{"formula": "Ni5Au", "sg": "P4/mmm, No. 123", "xc": "r2SCAN+SOC", "magnetization M [Bohr magnetons per atom]": 0.58}
{"formula": "MnPt3", "sg": "P63/mmc, No. 194", "lab value": "MnPt3 (Pm-3m): net moment = 1.01 μB/atom (give or take 0.08, on a bulk sample)", "xc": "r2SCAN", "magnetization M [Bohr magnetons per atom]": 1.18}
{"formula": "Co2Ir2NiAg", "sg": "Amm2, No. 38", "case": "spins 120° spiral", "xc": "PBEsol", "magnetization M [Bohr magnetons per atom]": 0.00}
{"formula": "Co7Ge", "sg": "Fm-3m, No. 225", "xc": "BEEF-vdW", "magnetization M [Bohr magnetons per atom]": 1.26}
{"formula": "Ba2SrRuS6", "sg": "I4/m, No. 87", "case": "at 4.5 GPa", "xc": "r2SCAN", "magnetization M [Bohr magnetons per atom]": 0.00}
{"formula": "CoPd4In5", "sg": "P4/mmm, No. 123", "xc": "PBEsol", "magnetization M [Bohr magnetons per atom]": 0.05}
{"formula": "CuNiO2", "sg": "C2/c, No. 15", "xc": "AM05+SOC", "magnetization M [Bohr magnetons per atom]": 0.22}
{"formula": "Na2AuCoO4", "sg": "Pm", "case": "at 6 GPa", "xc": "r2SCAN", "magnetization M [Bohr magnetons per atom]": 0.00}
{"formula": "Ni (nickel)", "case": "+1.5% uniaxial strain along [111]", "lab value": "unstrained Ni (fcc, Fm-3m): saturation moment per atom = 0.606 μB (0 K)", "xc": "r2SCAN+SOC", "magnetization M [Bohr magnetons per atom]": 0.72}
{"formula": "BaSrCrSnO6", "sg": "F-43m", "xc": "MS0", "magnetization M [Bohr magnetons per atom]": 0.20}
{"formula": "MnNi10", "sg": "C2/m, No. 12", "case": "+3.6% uniaxial strain along [010], other dimensions held", "xc": "vdW-DF2", "magnetization M [Bohr magnetons per atom]": 0.80}
{"formula": "Nb3Co8Zn", "sg": "P3m1, No. 156", "xc": "HISS", "remark": "doubtful: it relaxed to a cell whose proportions differ from the given one's by over 8%", "magnetization M [Bohr magnetons per atom]": 1.36}
{"formula": "Fe2Co", "sg": "P-3m1, No. 164", "case": "-1.2% biaxial strain in the (0001) plane", "xc": "HSE12s", "magnetization M [Bohr magnetons per atom]": 2.64}
{"formula": "CoNiIn6", "sg": "P4/mmm, No. 123", "xc": "PBEsol", "magnetization M [Bohr magnetons per atom]": 0.07}
{"formula": "C2H8CoN2O4Te2", "sg": "P21/c, No. 14", "case": "at 8 GPa", "xc": "HSE06", "magnetization M [Bohr magnetons per atom]": 0.16}
{"formula": "Li3NpS4", "sg": "Pmmm, No. 47", "xc": "HISS", "magnetization M [Bohr magnetons per atom]": 0.25}